| formula | space group | case | functional | V/N [Å³ per atom] | experiment |
|---|---|---|---|---|---|
| Au2GeSSe2 | Cmc21 | - | r²SCAN-L | 27.2 | - |
| KNaCu2TeSe | #12 | - | r²SCAN+D3(BJ) | 23.2 | - |
| damiaoite (PtIn2) | - | +0.75% [110] uniaxial strain | DFT-HSE06 | 22.0 | unstrained PtIn2 (Fm-3m): volume = 21.48 Å³/atom (diffraction) |
| PoGa2S4 | I4/m | - | DFT (LDA) | 22.7 | - |
| Ba2LaPt3Sn3 | #155 | - | rev-vdW-DF2 | 27.4 | - |
| Al2BAs3 | I-4m2 | +0.75% biaxial strain in the (001) plane | DFT-PBEsol | 19.8 | - |
| CuAgCdSnS2Se2 | P1 | - | DFT-PBEsol | 23.8 | - |
| PtGe2 | #58 | -1% biaxial strain parallel to (001) | DFT-PBEsol | 17.3 | unstrained PtGe2 (Pnnm): volume = 17.39 Å³/atom (diffraction) |
| MoSe3 | #14 | - | DFT-r2SCAN | 22.8 | - |
| ScInAl2O6 | #164 | - | DFT-PBEsol | 10.6 | - |
| In3GaP3Bi | Cm | - | DFT-PBEsol | 26.6 | - |
| Ga2AlP3 | #119 | +2% biaxial strain parallel to (001) | DFT-r2SCAN | 20.8 | - |
| MgZr2In | Fmmm | - | vdW-DF2 | 23.1 | - |
| 2H-YCuO2 | #194 | -0.5% biaxial strain parallel to (0001) | BLYP | 16.0 | - |
| TlPbTeBr | #160 | - | DFT-r2SCAN | 36.5 | - |
| TaWV2S8 | #156 | - | rVV10 | 18.7 | - |